Computed values

With HSE06 hybrid DFT, we obtain for Ag3YTe3 [#148] a computed direct gap Eg^dir of 1.77 eV, a computed energy gap including spin-orbit interaction of 1.48 eV and a computed minimum direct band gap with spin-orbit coupling of 1.48 eV. Calculations on ordered Cs1.5Rb0.5WS4 [#164] with HSE06 hybrid DFT yield a computed direct gap Eg^dir of 3.06 eV, a computed energy gap including spin-orbit interaction of 3.03 eV and a computed minimum direct band gap with spin-orbit coupling of 3.05 eV. With HSE06 hybrid DFT, we obtain for RhGaLi4O6 [#5] a computed direct gap Eg^dir of 0.97 eV. Calculations on Ba2TaN3 [Cmce] with HSE06 hybrid DFT yield a computed direct gap Eg^dir of 2.94 eV, a computed energy gap including spin-orbit interaction of 2.88 eV and a computed minimum direct band gap with spin-orbit coupling of 2.93 eV. With HSE06 hybrid DFT, we obtain for monoclinic K2TeBr6 [#14] a computed direct gap Eg^dir of 3.02 eV, a computed energy gap including spin-orbit interaction of 2.58 eV and a computed minimum direct band gap with spin-orbit coupling of 2.70 eV. In experiments on K2TeBr6 (P21/c), the optical gap is 2.17 eV (optical). With r2SCAN+rVV10, we obtain for C12H24N2O2 [#14] a computed direct gap Eg^dir of 5.26 eV. Calculations on WNiHoNaO6 [#4] with HSE06 hybrid DFT (remark: 4f levels left out) yield a computed direct gap Eg^dir of 4.38 eV and a computed energy gap including spin-orbit interaction of 4.20 eV. Calculations on La2SrO4 [#63] with HSE06 hybrid DFT yield a computed direct gap Eg^dir of 4.09 eV and a computed energy gap including spin-orbit interaction of 4.05 eV. Calculations on C13H9ClCu2N4 [#2] with HSE06 hybrid DFT yield a computed direct gap Eg^dir of 2.79 eV and a computed energy gap including spin-orbit interaction of 2.74 eV. Calculations on NpMg2NaO6 [#146] with HSE06 hybrid DFT yield a computed direct gap Eg^dir of 3.14 eV, a computed energy gap including spin-orbit interaction of 2.80 eV and a computed minimum direct band gap with spin-orbit coupling of 2.82 eV. With HSE06 hybrid DFT, we obtain for Ag4BrClF2 [#59] a computed direct gap Eg^dir of 2.33 eV and a computed energy gap including spin-orbit interaction of 1.76 eV. With r2SCAN meta-GGA, we obtain for half-Heusler RuTaSb a computed direct gap Eg^dir of 2.16 eV and a computed energy gap including spin-orbit interaction of 0.83 eV. Calculations on Na3AgN4O12 [#155] with HSE06 hybrid DFT yield a computed direct gap Eg^dir of 4.25 eV and a computed energy gap including spin-orbit interaction of 4.17 eV. Calculations on Co4CaO8 [#12] with HSE06 hybrid DFT yield a computed direct gap Eg^dir of 2.48 eV. With r2SCAN+rVV10, we obtain for YCsP2Se4S3 [#5] a computed direct gap Eg^dir of 1.86 eV. Calculations on WInScO6 [#163] with HSE06 hybrid DFT yield a computed direct gap Eg^dir of 4.22 eV, a computed energy gap including spin-orbit interaction of 4.02 eV and a computed minimum direct band gap with spin-orbit coupling of 4.20 eV. Calculations on MnNiRb2Br6 [#225] with HSE06 hybrid DFT yield a computed direct gap Eg^dir of 2.65 eV. With HSE06 hybrid DFT, we obtain for C13H17NO3SSe2 [#2] a computed direct gap Eg^dir of 2.67 eV and a computed energy gap including spin-orbit interaction of 2.66 eV. Calculations on ZnCu2B2O6 [#14] with HSE06 hybrid DFT yield a computed direct gap Eg^dir of 4.01 eV. Calculations on Co2HgKCl8 [#2] with HSE06 hybrid DFT yield a computed direct gap Eg^dir of 0.34 eV and a computed energy gap including spin-orbit interaction of 0.25 eV. With r2SCAN meta-GGA, we obtain for Cs3SbBr2F6 [#12] a computed direct gap Eg^dir of 3.09 eV and a computed energy gap including spin-orbit interaction of 2.99 eV. With r2SCAN+rVV10, we obtain for Tl3CsCl4 [#65] a computed direct gap Eg^dir of 3.10 eV and a computed energy gap including spin-orbit interaction of 2.78 eV. Calculations on BeP2 [#15] with HSE06 hybrid DFT yield a computed direct gap Eg^dir of 1.65 eV and a computed energy gap including spin-orbit interaction of 1.53 eV. With HSE06 hybrid DFT, we obtain for C13H17N3OS [#2] a computed direct gap Eg^dir of 4.20 eV and a computed energy gap including spin-orbit interaction of 4.20 eV.